1. Ag3Hg2 (space group C2/m, #12): MACE-MPA-0 (machine-learned potential) V/N 19.8 Å³/atom
2. BaAuAgGe2 (space group F222): PET-OMat-S (machine-learned potential) V/N 23.6 Å³/atom
3. Sn2CuAuPd (space group P3m1, #156): BEEF-vdW V/N 20.1 Å³/atom
4. CaBaOS (space group P63mc, #186): PBEsol+D3(BJ) V/N 24.5 Å³/atom
5. Ga3Ir2Ti3 (space group P-62m, #189): r2SCAN+rVV10 V/N 15.6 Å³/atom
6. cubic spinel Zn2GeO4 (space group Fd-3m, #227): r2SCAN V/N 10.3 Å³/atom [measured: Zn2GeO4 (R-3): volume = 13.41 Å³/atom (diffraction)]
7. AlHf2Ge2 (space group C2/m, #12): r2SCAN V/N 17.7 Å³/atom
8. Mo3W2Ta4 (space group P-3m1, #164): EAM (force field) V/N 16.7 Å³/atom